Computed values

At the DFT-r2SCAN level, Ti4Sb2N (I4/mmm) shows a density of 6.15 g/cm³, an energy above competing phases of 59 meV/atom, a cohesive energy of 5.00 eV/atom and a states at Fermi level of 0.43 per eV per atom.
According to r2SCAN+rVV10, ordered Mg0.5Cd0.5Te (P-4m2) has a formation energy of -0.8 eV per atom.
According to r2SCAN+rVV10, NaRuIrO6 (P312) has a formation energy of -1.1 eV per atom.
At the DFT-r2SCAN level, PdP2 (C2/c) shows a volume of 17 Å³ per atom.
Experiment gives Cs2GeF6 (Fm-3m) a density of 4.1 g/cm³ (I1_1). According to DFT-r2SCAN, Cs2GeF6 (Fm-3m) has a density of 4.15 g/cm³ and a cohesive energy of 4.19 eV/atom.
At the r2SCAN+rVV10 level, KNi3ZnAs3 (Cmcm) (ISPIN = 1) shows a formation energy of -0.3 eV per atom.
At the DFT-PBE level, LaSeBr (P-62m) shows a density of 5.97 g/cm³, an energy above competing phases of 106 meV/atom and a cohesive energy of 4.67 eV/atom.
At the r2SCAN+rVV10 level, ordered Ta0.5Nb0.5S2 (P-6m2) shows a magnetic moment of 0.0 μB per atom.
At the DFT-r2SCAN level, LiMgAs (F-43m) shows a shear modulus of 41 GPa and a Young's modulus of 97 GPa.
According to r2SCAN+rVV10, TlIn3Cl4 (R3) has a volume of 29 Å³ per atom.
Experimentally, NpN (Fm-3m) has a density of 14.19 g/cm³ (cubic). At the DFT-r2SCAN level, NpN (Fm-3m) shows a density of 13.63 g/cm³ and a cohesive energy of 6.13 eV/atom.
According to DFT-r2SCAN, Y2Co3Si5 (C2/c) has a density of 5.62 g/cm³, an energy above competing phases of -11 meV/atom, a cohesive energy of 5.29 eV/atom and a states at Fermi level of 0.33 per eV per atom.
According to DFT-PBE, LiCrVCl6 (Pnn2) has a largest atomic moment of 2.92 μB and a lead of parallel spins over the best other order of 16 meV per magnetic atom.
According to r2SCAN+U, AlMoO4 (P-421m) has a largest atomic moment of 0.57 μB, a magnetisation of 0.00 T and a lead of parallel spins over the best other order of -4 meV per magnetic atom.
At the DFT-r2SCAN level, ScNiGe (Pnma) shows a density of 6.34 g/cm³, an energy above competing phases of -63 meV/atom, a cohesive energy of 5.04 eV/atom and a states at Fermi level of 0.43 per eV per atom.
At the DFT-r2SCAN level, RhSbO4 (P-421m) shows a magnetic moment of 0.0 μB per atom.
When LiGaSiO4 (R3) is measured, the volume is 11.64 Å³/atom (diffraction). At the DFT-r2SCAN level, LiGaSiO4 (C2221) shows a volume of 12 Å³ per atom.
According to DFT-PBE, Mg2RhAg (Fm-3m) has a volume of 17 Å³ per atom.
At the r2SCAN+U level, calcium-ferrite-type NaCr2O4 shows a density of 4.65 g/cm³, an energy above competing phases of 11 meV/atom and a states at Fermi level of 0.21 per eV per atom.
At the HSEsol level, K2GeBr6 (Fm-3m) shows a magnetic moment of 0.0 μB per atom.
At the r2SCAN+U level, Rb3CoO3Br (P-1) shows a largest atomic moment of 0.95 μB, a magnetisation of 0.00 T and a lead of parallel spins over the best other order of -7 meV per magnetic atom.
According to DFT-r2SCAN, Ca2VCo2Ge5 (Ibam) has a magnetic moment of 0.0 μB per atom.
According to DFT-r2SCAN, LiSrBi (Pnma) has a volume of 29 Å³ per atom.
At the DFT-r2SCAN level, BaMg3Se4 (P-3m1) shows a volume of 24 Å³ per atom.